Within r²SCAN, Ba<sub>2</sub>ReO<sub>5</sub> [No. 62] is found to have a theoretical density of 7.38 g/cm³, an energy above the lowest-energy combination of other phases of 0 meV atom⁻¹ and an atomization energy per atom of 5.81 eV per atom.

Within r2SCAN, with independent particles, A-site-ordered perovskite Mn<sub>4</sub>Cu<sub>3</sub>DyO<sub>12</sub> is found to have a k (film, λ = 193 nm) of 0.94 and a real part of the film's complex refractive index at 193 nm of 1.65.

Within phonons alone in r2SCAN, at 300 K, Sc<sub>6</sub>TeSe<sub>2</sub> [No. 14] is found to have an electron λ<sub>mfp</sub> (300 K, r2SCAN) of 2.0 nm.

The (131) surface of Ba<sub>2</sub>Cd<sub>3</sub>Bi<sub>4</sub> [No. 64] was studied in r²SCAN, where its γ<sub>surf</sub> equals 0.45 J/m2.

Within r2SCAN, at 300 K with vibrations, VO [Pmmn] is found to have a V(300 K) from r2SCAN with phonon contributions of 9.84 Å3/atom. As measured, VO (Fm-3m) has a volume of 8.57 Å³/atom (diffraction).

ScRuZn2 [Fm-3m] was studied in r²SCAN, where its theoretical density equals 7.60 g/cm³, its energy above the lowest-energy combination of other phases equals 165 meV atom⁻¹, its atomization energy per atom equals 3.58 eV per atom and its density of states at the Fermi level equals 1.04 per eV per atom.

BaPd3Sb [Imma] was studied in r²SCAN, where its theoretical density equals 7.99 g/cm³, its energy above the lowest-energy combination of other phases equals 41 meV atom⁻¹, its atomization energy per atom equals 4.08 eV per atom and its density of states at the Fermi level equals 0.34 per eV per atom.

Within HSE, SrBiFeTiO<sub>6</sub> [No. 146] (temperature: 300) is found to have a four-phonon scattering fraction for heat-carrying phonons at room temperature (BTE, HSE06) of 13.9 % and a κ-weighted median phonon MFP (HSE06, BTE, 300 K) of 28.2 nm.

Within GGA-PBEsol, CrB-type HfAl is found to have a V/N of 18.5 Å3/atom.

Within Boltzmann equation in PET-MAD, on a structure that the potential relaxed and DFT didn't, Y<sub>2</sub>MgSe<sub>4</sub> spinel (temperature: 300) is found to have a directionally averaged lattice contribution to the thermal conductivity at room temperature (MLFF + BTE) of 5.80 W/m-K, a lattice thermal conductivity along the most conductive direction at room temperature from the Boltzmann transport equation with a machine-learned potential of 5.80 W/m-K, a MLIP-BTE phonon thermal conductivity at room temperature, minimised over all directions of 5.80 W/m-K, a ratio of κ<sub>L</sub> along the most conductive direction to that along the least conductive at room temperature (Boltzmann transport, ML interatomic potential) of 1.00, an average lattice thermal conductivity without isotope scattering at room temperature from the Boltzmann transport equation with a machine-learned interatomic potential of 5.91 W/m-K and a MLIP-predicted mean relative line width of the phonon modes at room temperature from the Peierls-Boltzmann equation of 0.97 %.

In<sub>5</sub>P<sub>3</sub>Te<sub>3</sub> [No. 7] (temperature: 300) was studied in HSE, where its HSE06 lattice thermal conductivity κ<sub>lat</sub> in the c direction at room temperature from the phonon Boltzmann equation equals 3.70 W/m-K.

CuMg<sub>2</sub>AlS<sub>4</sub> [No. 121] (temperature: 300) was studied in HSE, where its largest principal value of the lattice thermal conductivity tensor at room temperature (HSE06, phonon BTE) equals 5.57 W/m-K, its κ<sub>L</sub>,avg (300 K, isotopically pure, BTE, HSE06) equals 5.28 W/m-K, its four-phonon scattering fraction for heat-carrying phonons at room temperature (BTE, HSE06) equals 14.8 %, its κ-weighted median phonon MFP (HSE06, BTE, 300 K) equals 96.4 nm, its lattice thermal conductivity κ<sub>a</sub> at room temperature (Boltzmann transport, HSE06 hybrid functional) equals 5.06 W/m-K and its lattice thermal conductivity κ<sub>b</sub> at room temperature from HSE06 BTE calculations equals 5.06 W/m-K.

Within r²SCAN, Sc<sub>3</sub>Te<sub>4</sub> [No. 65] is found to have a theoretical density of 5.36 g/cm³, an energy above the lowest-energy combination of other phases of 23 meV atom⁻¹, an atomization energy per atom of 4.45 eV per atom and a density of states at the Fermi level of 0.35 per eV per atom.

chalcopyrite ZnSiAs2 [I-42d] (temperature: 300, carriers: electrons, doping: 19) was studied in AMSET, without screening, in r2SCAN with spin-orbit coupling, where its electron mobility at room temperature (AMSET) equals 496 cm² V⁻¹ s⁻¹, its S (AMSET, n<sub>e</sub> = 10¹⁹ cm⁻³, T = 300 K) equals -294 μV K⁻¹ and its peak n-type thermoelectric power factor S²σ at room temperature from AMSET equals 38.0 μW/(cm K²). As measured, it has an electron mobility of 40 cm²/(V s) (1e+09 carriers per cm³, 298 K).

Within Boltzmann equation in the hybrid HSE06, Th<sub>2</sub>(CN<sub>2</sub>)N<sub>2</sub> [No. 164] (temperature: 300) is found to have an average lattice thermal conductivity at room temperature (HSE06) of 8.7 W/m-K, a smallest principal value of the HSE06 BTE lattice thermal conductivity tensor at room temperature of 4.88 W/m-K, a κ<sub>ph</sub> anisotropy ratio (max/min, 300 K, HSE06-BTE) of 2.17, an avg. phonon linewidth/frequency (300 K, BTE, HSE06) of 3.00 % and a relative coherence contribution to the lattice thermal conductivity at room temperature (BTE, HSE06) of 4.00 %.

The (10-1) surface of AgPtO<sub>2</sub> [No. 10] was studied in r²SCAN (remark: may be polar), where its γ<sub>surf</sub> equals 0.78 J/m2.